Computed values

crystal & symmetry & system & theory & remark & result & experiment \\
\hline
GeSiN$_{2}$O & Cc, no. 9 & - & r2SCAN & - & shear modulus (Hill average) 81.92 GPa; Young's modulus (Hill average) 194.8 GPa; Poisson's ratio (Hill average) 0.189; longitudinal speed of sound in a polycrystal 7.545 km/s; transverse speed of sound in a polycrystal 4.672 km/s & - \\
K$_{2}$MgZnF$_{6}$ & Fm$\bar{3}$m, no. 225 & - & LDA & - & shear modulus (Hill average) 46.02 GPa; Young's modulus (Hill average) 118.2 GPa; highest zone-centre vibration of the computed cell 551.9 cm⁻¹; Poisson's ratio (Hill average) 0.284; longitudinal speed of sound in a polycrystal 6.306 km/s; transverse speed of sound in a polycrystal 3.463 km/s & - \\
Hf$_{4}$GeC$_{3}$ & Pm$\bar{3}$m, no. 221 & - & LDA & - & longitudinal speed of sound in a polycrystal 5.747 km/s; transverse speed of sound in a polycrystal 3.422 km/s; elastic Debye temperature 470.8 K & - \\
quartz (SiO$_{2}$) & P3$_{2}$21, no. 154 & - & PBEsol & - & static permittivity 4.6 & static permittivity = 4.5 (quartz, at 1.8 GHz) \\
AlBNP & Pmm2, no. 25 & -1.2% [001] uniaxial strain & PET-MAD-S 1.6 (machine-learned potential) & doubtful: it relaxed to a cell whose proportions differ from the given one's by over 8% & energy relative to the unstrained cell 0.937 meV/atom; uniaxial stress, positive in tension -2.314 GPa & - \\
In$_{4}$GaBAs$_{6}$ & C222, no. 21 & - & HSE06 & - & calculated smallest direct gap 0.435 eV; hole mass (harmonic mean over directions) 0.080 m_e & - \\
Mg$_{5}$TiAl$_{2}$ & C222, no. 21 & - & LDA & doubtful & energy of formation 0.07 eV/atom & - \\
Hg4Se3S & P-43m & - & PBEsol & - & density 7.910 g/cm³; mean distance to the nearest neighbour 2.600 Å; lattice constant a 6.081 Å; mean distance from Se to its 4 nearest neighbours 2.656 Å; mean distance from S to its 4 nearest neighbours 2.567 Å & - \\
FrFeF6 & R-3 & on the lattice of FrOsF6 & r2SCAN & - & net moment 0.38 μB/atom & - \\
VRh & Cmcm & - & HSE06 & - & elastic Debye temperature 512.4 K & - \\
Au2CdSiSe2Te2 & C2 & - & B3LYP & - & calculated smallest direct gap 1.665 eV & - \\
SrBi$_{2}$O$_{4}$ & R$\bar{3}$m, no. 166 & uniaxial [11$\bar{2}$0] strain of +4.5%, laterally clamped & PBEsol+D3(BJ) & - & energy relative to the unstrained cell 14.86 meV/atom; uniaxial stress, positive in tension 5.426 GPa & - \\
Zr3Rh2NiGa3 & P-62m & - & HISS & - & density of states within about 0.2 eV of the Fermi level 0.227 states/eV per atom & - \\
beta-HgS & F-43m & - & revPBE0 & - & calculated band gap 1.14 eV & HgS (F-43m): optical gap = 0.54 eV (film, absorption edge from transmission and reflection) \\
LaYPtRh & Amm2, no. 38 & - & PET-MAD-S 1.6 (machine-learned potential) & - & energy of formation -1.07 eV/atom & - \\
AuInS$_{2}$ & P$\bar{4}$m2, no. 115 & - & LDA & - & volume 22.9 Å³/atom & - \\
Ta2Si & I4/mcm & -1.2% biaxial strain in the (110) plane & HSE06 & without LO-TO splitting & top optical phonon 462 cm-1 & - \\
ScPdNi$_{4}$ & F$\bar{4}$3m, no. 216 & +1.5% [110] uniaxial strain & r2SCAN & without LO-TO splitting & top optical phonon 362 cm-1 & - \\
Si$_{2}$TeS$_{3}$ & C2, no. 5 & - & PBEsol & - & static permittivity 8.8 & - \\
Pb$_{2}$AlNbO$_{6}$ & P4/mmm, no. 123 & - & PBEsol & - & hole mass (harmonic mean over directions) 0.441 m_e; shear modulus (Hill average) 104.7 GPa; Young's modulus (Hill average) 264.4 GPa; elastic constant C11 340.5 GPa; elastic constant C12 112.3 GPa & - \\
Rb$_{3}$K$_{3}$TeS$_{2}$Se$_{3}$ & R3, no. 146 & - & PET-OMat-S (machine-learned potential) & - & energy of formation -0.91 eV/atom & - \\
Zr$_{2}$ZnN & R$\bar{3}$m, no. 166 & - & PET-MAD-S 1.6 (machine-learned potential) & - & energy of formation -1.10 eV/atom & - \\
ZrCu$_{2}$Ni$_{2}$Ga & Imm2, no. 44 & - & PBEsol & - & volume 13.0 Å³/atom & - \\
BaCdIn$_{3}$ & I$\bar{4}$m2, no. 119 & - & PBEsol & - & volume 28.3 Å³/atom & - \\
SrMg$_{2}$P$_{2}$ & P$\bar{3}$m1, no. 164 & - & PET-MAD-S 1.6+D3(BJ) (machine-learned potential) & - & volume 22.8 Å³/atom & - \\
Cu$_{2}$ZnI$_{4}$ & P$\bar{4}$2m, no. 111 & - & HSE06 & - & energy of formation -0.61 eV/atom & - \\
RbRhSe2 & R3m & - & PET-OMAD-S (machine-learned potential) & - & volume 23.4 Å³/atom & - \\
Cs3La2ScS6 & Cm & - & WC & - & energy of formation -1.98 eV/atom & - \\
wurtzite CdS & P63mc & -2% uniaxial strain along [11-20] & Stillinger-Weber (force field) & - & energy relative to the unstrained cell 3.350 meV/atom; uniaxial stress, positive in tension -2.177 GPa & - \\
Rb$_{2}$Ga$_{2}$Br$_{5}$Cl & P1, no. 1 & - & r2SCAN & - & static permittivity 5.7 & - \\
Ta & Im$\bar{3}$m, no. 229 & +2.25% [110]/[001] shear strain & HSE06 & - & density of states within about 0.2 eV of the Fermi level 1.072 states/eV per atom; mean Fermi velocity 7.063 10⁵ m/s & - \\
V$_{5}$Fe & P4/mmm, no. 123 & - & r2SCAN & - & density 6.830 g/cm³; mean distance to the nearest neighbour 2.528 Å; lattice constant a 2.914 Å; lattice constant c 8.889 Å; mean distance from the V site to its first shell of neighbours 2.689 Å & - \\